When tetragonal OsTa (P4/mmm) is calculated with r2SCAN, the atomic volume is 16 Å^3/atom.

We ran r2SCAN on rhombohedral GeTeTh2 (R-3m) and found that its density ρ is 9.10 g/cm³, its E_hull (compound itself excluded from the hull) is -46 meV atom⁻¹, its crystal binding energy relative to isolated atoms is 5.69 eV/atom and its N(E_F) is 0.44 per eV per atom.

When cubic Be2NiOs (Fm-3m) is calculated with r2SCAN, the density ρ is 11.28 g/cm³, the crystal binding energy relative to isolated atoms is 5.31 eV/atom and the N(E_F) is 0.446 per eV per atom.

We ran r²SCAN, from the Fermi surface on tetragonal BrCd4Cs2Rh2 (P4/mmm) and found that its mean plasma frequency is 3.00 eV.

We ran r²SCAN+rVV10 on cubic BaHgI2 (Fm-3m) (remark: without LO-TO splitting) and found that its highest phonon wavenumber at q = 0 (without LO–TO splitting) is 84 cm-1.

We ran PBEsol on GeP3 (R-3m) and found that its square-wire resistivity ρ (w = 8 nm, T = 300 K) is 28.6 uOhm cm.

When orthorhombic GaGeLiPd (Pbam) (wavelength: 800, thickness: 10) is calculated with r²SCAN, from the optical spectrum, the ħω_p (Drude) is 2.85 eV.

When monoclinic AgCNO (P2_1/m) is calculated with the Bethe-Salpeter equation (on r²SCAN's bands), the total oscillator strength of the first bright excitonic transition is 0.27 per nm³, the singlet–triplet exchange splitting of the lowest exciton is 411.0 meV, the Bethe-Salpeter binding energy E_b of the first singlet exciton is 0.885 eV and the energy offset ΔE of the lowest optically bright exciton from the lowest singlet state is 308 meV.

When tetragonal Cu3InPd4 (P4/mmm) is calculated with r2SCAN, the density ρ is 10.69 g/cm³, the E_hull (compound itself excluded from the hull) is 3 meV atom⁻¹, the crystal binding energy relative to isolated atoms is 4.11 eV/atom and the N(E_F) is 0.25 per eV per atom.

When tetragonal Cl4CuGa (P-42c) is calculated with rev-vdW-DF2, the atomic volume is 24 Å^3/atom. In experiments on it, the volume is 24.90 Å³/atom (288 K, diffraction).

We ran LDA on hexagonal Ge2Ni3Pd3Si (P-62m) and found that its atomic volume is 13 Å^3/atom.

We ran PBE on cubic Au2SnY (Fm-3m) (wavelength: 633, thickness: 10) and found that its CIELAB chroma is 10, its solar absorptivity of a planar surface is 31 %, its daylight transmittance at a film thickness of 10 nm is 29 %, its energy width of the hyperbolic regime is 0.00 eV and its polarization contrast in reflectance at 633 nm is 0 points.